Simulation summary

[PBEsol] AlB4N5 (Imm2), 12 GPa: calculated band gap = 3.06 eV
[HSE03] Cu2SiO4 (I-42d), (001) in-plane biaxial strain of +1.6% (remark: doubtful): calculated band gap = 2.29 eV
[GW (G0W0@HSE06)] SrGeAs2O8 (C2/m), constrained to the BaGeAs2O8 lattice: calculated band gap = 6.21 eV
[HSE06] Ti (P6/mmm), +2.4% uniaxial strain along [1-100]: calculated band gap = 0.00 eV [measured: unstrained Ti (hexagonal): band gap 0 eV (a metal, no gap)]
[vdW-DF-cx] infinite-layer CuSrO2, +6.75% [110]/[001] shear strain: calculated band gap = 0.00 eV [measured: CuSrO2 (Cmcm): optical gap 1.42 eV (roughly, for light polarised along the Cu–O chains, at 300 K, by optical absorption and photoreflectance, on a single crystal)]
[rVV10] Nb2Mg2IBr7 (Cm): calculated band gap = 0.00 eV
[TPSSh] GaInSTe2 (Cc): calculated band gap = 2.02 eV
[MS-PBEl] Ru2HfP2 (I4/mmm): calculated band gap = 0.00 eV
[HSE06] Pb2MgSnS4 (P2/m): calculated band gap = 0.19 eV
[B1WC] beryllium peroxide (Pa-3), (001) in-plane biaxial strain of +2%: calculated band gap = 5.97 eV
[HSE06] Al2Ga2In3P7 (R3m): calculated band gap = 1.95 eV
[HSE06] Bi2Mg2RbCs (P4mm): calculated band gap = 0.90 eV